Simulation summary

Crystal & Space group & Case & Method & Remark & Result & expt. \\
\hline
AuKTe & P6$_{3}$/mmc, #194 & - & DFT-r2SCAN & - & formation energy -0.8 eV per atom & - \\
Cr3Si-type AlMo$_{3}$ & - & - & DFT-PBEsol & - & logarithmic mean energy of the phonons that couple 24.8 meV; product of λ and the phonons' mean square energy 206 meV² & - \\
YLa$_{3}$I$_{2}$O$_{12}$Cl$_{2}$ & P2$_{1}$2$_{1}$2, #18 & element: I & r2SCAN, harmonic & - & root-mean-square displacement of I along one axis at 298 K by r2SCAN 0.064 Å & - \\
AlAg$_{2}$Ti$_{2}$ & I4/mmm, #139 & wavelength: 300, thickness: 10 & PBEsol, from the optical spectrum & - & plasma energy of the free electrons 4.16 eV & - \\
PbTlHgY & Pmmm, #47 & - & DFT-r2SCAN & - & density 11.15 g/cm³; energy above competing phases 9 meV/atom; cohesive energy 2.75 eV/atom; states at Fermi level 0.42 per eV per atom & - \\
LiPd4H5 & I4/m & - & DFT-r2SCAN & - & volume 9 Å³ per atom & - \\
YKO$_{2}$ & R$\bar{3}$m, #166 & temperature: 300 & Boltzmann equation in r2SCAN & - & mean lattice thermal conductivity in r2SCAN at 300 K 8.8 W/(m K); lattice thermal conductivity in its worst direction at 300 K by the Boltzmann equation in r2SCAN 4.65 W/(m K); ratio of the best direction's lattice thermal conductivity to the worst's at 300 K by the Boltzmann equation in r2SCAN 2.35; mean width of the phonons, as a share of their frequency, at 300 K by the Boltzmann equation in r2SCAN 1.7 %; share of the lattice thermal conductivity that is tunnelling between modes at 300 K by the Boltzmann equation in r2SCAN 2 % & - \\
Rb$_{2}$TeI$_{2}$Cl$_{4}$ & I4/mmm, #139 & - & an independent-particle absorption spectrum (r2SCAN+rVV10, shifted to HSE06's gap) & - & birefringence at 589 nm 0.779; refractive index at 589 nm 2.47; theoretical height of the onset of absorption above the band gap 0.55 eV & - \\
α-trisodium phosphate & P$\bar{4}$2$_{1}$c, #114 & - & DFT-r2SCAN & without LO-TO splitting & highest zone-center phonon 1098 cm⁻¹ & - \\
NaCu2S2 & P-3m1 & - & r2SCAN+rVV10 & - & formation energy -0.6 eV per atom & - \\
TaZn2 & Fd-3m & element: Zn & PBEsol, harmonic & - & lowest optical phonon at Γ (negative if imaginary) by PBEsol 100 cm⁻¹; highest phonon at Γ without the LO shift by PBEsol 342 cm⁻¹; lowest phonon among the waves that double the cell (negative if imaginary) by PBEsol 98 cm⁻¹; most imaginary phonon (negative, or 0 if there is none) by PBEsol 0 cm⁻¹; top of the phonon spectrum by PBEsol 342 cm⁻¹; mean phonon frequency by PBEsol 164 cm⁻¹ & - \\
aluminogermanate sodalite Al$_{3}$Li$_{4}$Ge$_{3}$O$_{12}$Cl & - & - & DFT-r2SCAN & - & hydrostatic piezoelectric coefficient 0.0 pC/N; largest piezoelectric shear coefficient 5.1 pC/N; largest coupling of a shear thickness vibration 2.2 % & - \\
ordered Na$_{0.5}$Li$_{0.5}$BeF$_{3}$ & C2/c, #15 & - & r2SCAN+rVV10 & - & formation energy -3.4 eV per atom & - \\
layered lithium chromium oxide & - & - & r2SCAN+U & - & volume 9 Å³ per atom & volume 8.76 Å³/atom (diffraction) \\
PtIrRh & Pnma, #62 & - & DFT-r2SCAN & - & volume 14 Å³ per atom & - \\
bismuth oxyiodide (BiOI) & C2/m, #12 & - & r2SCAN+D4 & without LO-TO splitting & highest zone-center phonon 529 cm⁻¹ & - \\